According to DFT (PBE), MoC (P6$_{3}$/mmc, hexagonal) (on the lattice of MoN) has a D(E) averaged from about 0.2 eV below to about 0.2 eV above E$_{F}$ of 0.356 states/eV per atom and an average band velocity magnitude at E$_{F}$ of 4.034 10⁵ m/s.

According to DFT (PBE), NaMoO$_{2}$ (R$\bar{3}$m, rhombohedral) (-1.2% biaxial strain in the (0001) plane) has a D(E) averaged from about 0.2 eV below to about 0.2 eV above E$_{F}$ of 0.262 states/eV per atom, an average band velocity magnitude at E$_{F}$ of 6.241 10⁵ m/s, a strain energy per atom of 3.546 meV per atom and a ⟨σ$_{∥}$⟩ (tension positive) of -4.670 GPa.

According to DFT (r2SCAN), MgZrO$_{3}$ (Cm, monoclinic) (-2.4% biaxial strain in the (001) plane) (remark: doubtful: the result may have an error that comes from the set-up or the analysis) has an effective mass of electrons of 1.60 m0.

According to DFT (r2SCAN), ordered WGe$_{0.5}$Si$_{1.5}$ (I4$_{1}$md, tetragonal) (+1% uniaxial strain along [001]) has a lattice parameter a of 4.579 Å, a c of 15.94 Å, a mass per unit volume of 10.43 g/cm^3, an average nearest-neighbor distance ⟨d$_{NN}$⟩ of 2.613 Å, a d$_{min}$(Si–first shell) of 2.590 Å and a longest center-to-vertex distance in the Si coordination polyhedron of 2.708 Å.

According to DFT (PBEsol), Sc$_{3}$Ta$_{3}$Cd$_{2}$ (P$\bar{4}$m2, tetragonal) (+2% biaxial strain in the (100) plane) has a D(E) averaged from about 0.2 eV below to about 0.2 eV above E$_{F}$ of 0.801 states/eV per atom.

At the DFT-LDA level, NaYBi$_{6}$ (P4/mmm, tetragonal) shows a cell volume per atom of 28.5 Å³ per atom.

At the revPBE level, LuTaS4 (P-4m2) shows a cell volume per atom of 21.2 Å³ per atom.

According to DFT (PBE), a two-dimensional crystal of Fe$_{2}$SbCl (on the lattice of Fe2AsCl) has a D(E) averaged from about 0.2 eV below to about 0.2 eV above E$_{F}$ of 0.397 states/eV per atom, a spin polarization near E$_{F}$ of 23.25 % and a maximum local spin moment of 2.483 Bohr magnetons.

According to PET-OMAD-S (machine-learned potential), ZrSi2 (Fddd) (-1.5% biaxial strain in the (001) plane) has a strain energy per atom of 5.926 meV per atom and a ⟨σ$_{∥}$⟩ (tension positive) of -4.007 GPa.

At the PBE+U level, tetragonal NaCo2BiO4 (P4/nmm) shows a maximum local spin moment of 2.620 Bohr magnetons.

At the DFT (PBE) level, MnPt$_{6}$Ni$_{5}$ (P4/mmm, tetragonal) (-1% biaxial strain in the (001) plane) shows a lattice parameter a of 2.711 Å, a c of 22.12 Å, a mass per unit volume of 15.52 g/cm^3, an average nearest-neighbor distance ⟨d$_{NN}$⟩ of 2.653 Å, a d$_{min}$(Mn–first shell) of 2.711 Å and a longest center-to-vertex distance in the Mn coordination polyhedron of 2.711 Å.

According to DFT (PBEsol), HfMoTiO$_{6}$ (P3m1, trigonal) (remark: doubtful: the gap is so narrow that the bands may be inverted) has a reciprocal of the direction-averaged inverse hole effective mass of 1.536 m0.

According to PET-OMat-S+D3(BJ) (machine-learned potential), In3Ga2AlAs6 (P3m1) has a formation energy of -0.21 eV/atom.

At the DFT (PBE) level, vacancy-ordered double perovskite Cs$_{2}$SnI$_{6}$ (-1.5% uniaxial strain along [111]) shows a cell volume per atom of 48.2 Å³ per atom. In the lab, unstrained Cs2SnI6 (Fm-3m) shows a volume of 43.67 Å³/atom (293 K, diffraction).

At the revPBE level, hexagonal-diamond Ge shows a cell volume per atom of 24.4 Å³ per atom. In the lab, Ge (Fd-3m) shows a volume of 22.64 Å³/atom (298 K, diffraction).

According to PET-OMAD-S (machine-learned potential), C$_{3}$Si$_{5}$ (Amm2, orthorhombic) has a formation energy of 0.46 eV/atom.

At the DFT (PBE) level, ordered Hf$_{0.8}$Zr$_{0.2}$N (R$\bar{3}$m, rhombohedral) (+3% biaxial strain in the (010) plane, other dimensions held) shows a D(E) averaged from about 0.2 eV below to about 0.2 eV above E$_{F}$ of 0.326 states/eV per atom.

At the DFT (r2SCAN) level, ordered Cd$_{0.25}$Hg$_{0.25}$Zn$_{0.5}$S (P3m1, trigonal) (remark: doubtful) shows an ε$_{s}$ of 10.9.

At the DFT (PBEsol) level, Sn2ZrTiO6 (P4/mmm) (at 4 GPa) shows a calculated VBM–CBM gap of 1.08 eV.

According to PET-OMAD-S (machine-learned potential), ordered In$_{0.5}$Sc$_{0.5}$N (I$\bar{4}$2d, tetragonal) has a cell volume per atom of 14.8 Å³ per atom.

According to PET-OMat-S (machine-learned potential), ordered Ga$_{0.75}$In$_{0.25}$N (R$\bar{3}$m, rhombohedral) (at 20 GPa) has a cell volume per atom of 9.7 Å³ per atom.

At the PET-OMat-S (machine-learned potential) level, rocksalt ErSb shows a cell volume per atom of 29.2 Å³ per atom. In the lab, it shows a volume of 28.46 Å³/atom (diffraction).

At the DFT (PBEsol) level, TaNbC (P2/m, monoclinic) shows a formation energy of -0.61 eV/atom.

At the DFT (r2SCAN) level, MnZrO$_{3}$ (R3c, rhombohedral) (remark: not the ground state; doubtful) shows a reciprocal of the direction-averaged inverse hole effective mass of 2.592 m0.